How well do first-principles methods describe ZrP (Fm-3m)?

Volume: calculated: a learned potential, on a structure that the potential relaxed and DFT didn't, by a learned potential, on a structure that it relaxed and DFT didn't 18.08 Å³/atom | experiment: 18.30 Å³/atom (diffraction)